crystal & symmetry & case & experimental value & functional & remark & result \\
\hline
In4B3P7 & Imm2 & at 6 GPa & - & HSE06 & - & calculated smallest valence-to-conduction band gap at the same k-point 1.077 eV \\
ZnAlAsSe & #160 & - & - & HSE06 & - & calculated smallest valence-to-conduction band gap at the same k-point 2.444 eV \\
C$_{20}$H$_{10}$N$_4$O$_2$ & #2 & at 1 gigapascals & - & M08-SO & - & calculated smallest valence-to-conduction band gap at the same k-point 4.107 eV \\
CdHgS$_2$ & #33 & -0.75% isotropic strain within the (001) plane & - & PBEsol+D3(BJ) & - & calculated smallest valence-to-conduction band gap at the same k-point 0.233 eV \\
powellite (CaMoO$_4$) & - & - & band gap = 3.87 eV (powder, optical band gap) & HSE06@PBE & - & calculated smallest valence-to-conduction band gap at the same k-point 5.216 eV \\
Bi$_2$TaVO$_8$ & #13 & - & - & LC-ωPBE & - & calculated smallest valence-to-conduction band gap at the same k-point 8.989 eV \\
Cu2ZnGeS4 & Ama2 & biaxial ε∥ = -3%, (001) plane & unstrained Cu2ZnGeS4 (Pmn21): smallest direct gap = 2.38 eV (300 K, electrolyte electroreflectance) & HSE06 & doubtful: the cell may not be fully relaxed & calculated smallest valence-to-conduction band gap at the same k-point 1.543 eV; median energy of optical transitions 6.807 eV; energy difference ΔE with respect to the unstrained lattice 11.99 meV per atom; direction-averaged in-plane stress σ$_{ip}$ (positive for tension) -3.796 GPa \\
MgZnTe$_2$ & #31 & +2% [100] uniaxial strain & - & DD-RSH-CAM & - & calculated smallest valence-to-conduction band gap at the same k-point 2.788 eV \\
FrRb$_2$NbTe$_4$ & #121 & - & - & HSE06 & - & calculated smallest valence-to-conduction band gap at the same k-point 1.863 eV; hole effective mass (harmonic mean over directions) 0.917 m0 \\
HfTiS$_3$Se & #8 & - & - & r2SCANh & - & calculated smallest valence-to-conduction band gap at the same k-point 0.971 eV \\
SrMgO$_2$ & #63 & - & - & PBEsol & - & calculated smallest valence-to-conduction band gap at the same k-point 3.565 eV \\
KNaSrCaCl6 & R3 & - & - & r2SCAN & - & calculated smallest valence-to-conduction band gap at the same k-point 6.106 eV \\